DFT results

Na2Fe2OSe2 in I4/mmm, spins up-up-down-down by BLYP → computed band gap 0.00 eV
Cu$_{4}$RhNb in No. 216 by HSE06 hybrid DFT → computed band gap 0.00 eV
Al$_{2}$SrO$_{4}$ in No. 4 by TM → computed band gap 4.14 eV; vs experimental value: band gap = 6.5 eV
VMgN$_{2}$ in No. 166, FM spin arrangement by HISS (remark: doubtful) → computed band gap 1.42 eV
HfCe$_{2}$O$_{6}$ in No. 164, ε = -3% along [0001], all other strain components zero by B3LYP → computed band gap 3.56 eV
PbMg2Se2Te in Immm, +1.5% uniaxial strain along [001] by DFT-LDA → computed band gap 0.42 eV
C$_{2}$As$_{2}$F$_{12}$N$_{2}$Te$_{4}$ in No. 14, external pressure of 2 GPa by DFT-LDA → computed band gap 1.43 eV
SnBeLi$_{2}$Se$_{4}$ in No. 82 by SG4 → computed band gap 1.86 eV
Hg$_{3}$Pt$_{3}$Sc$_{2}$Zr in No. 38, at the lattice parameters of ZrSc$_{2}$Pt$_{3}$Zn$_{3}$ by HSE06 hybrid DFT → computed band gap 0.00 eV
C$_{6}$H$_{14}$N$_{4}$O$_{4}$Te$_{2}$ in No. 2, external pressure of 1 GPa by rVV10 → computed band gap 1.29 eV
CrLa$_{2}$MgO$_{6}$ in No. 148, (0001) biaxial strain, ε$_{∥}$ = +1.6%, ε$_{⊥}$ = 0 by r2SCAN meta-GGA → computed band gap 0.00 eV
C6H2Cl2O4 in P21/c, at 1.5 GPa by HSE06+D3(BJ) → computed band gap 1.92 eV
AgV$_{2}$O$_{6}$ in No. 2, external pressure of 8 GPa by PBEsol+U → computed band gap 0.00 eV
CuBaSeF in No. 129, at the lattice parameters of SrCuSeF by HSE06 hybrid DFT → computed band gap 2.53 eV; vs experimental value: unstrained CuBaSeF (P4/nmm): band gap = 3.0 eV (optical measurement)
NiPt$_{2}$Ti in No. 139 by r2SCAN meta-GGA → computed band gap 0.00 eV
CoFeTaTi in No. 216 by HSE06 hybrid DFT (remark: doubtful) → computed band gap 0.00 eV
Ni2AgSn in Amm2 by SOGGA → computed band gap 0.00 eV
ZrSiC$_{2}$ in No. 156, biaxial ε$_{∥}$ = +0.75%, (0001) plane by DFT (PBEsol) → computed band gap 0.40 eV
Ga$_{2}$Sr$_{3}$As$_{4}$ in No. 15, biaxial ε$_{∥}$ = +1.6%, (100) plane by HSE06 hybrid DFT → computed band gap 1.35 eV
CrIr3 in Pm-3m by DFT (PBEsol) → computed band gap 0.00 eV
Fe$_{2}$Y$_{2}$O$_{5}$ in No. 84 by optB88-vdW → computed band gap 0.00 eV
Ir2CoPdSi2 in P3m1, -3% biaxial strain in the (0001) plane by HSE06 hybrid DFT → computed band gap 0.00 eV
InGaPAs in No. 25 by r2SCAN meta-GGA → computed band gap 0.72 eV
V$_{2}$CaO$_{6}$ in No. 12, [010] axis strained uniaxially by -1% by HSE06 hybrid DFT → computed band gap 4.55 eV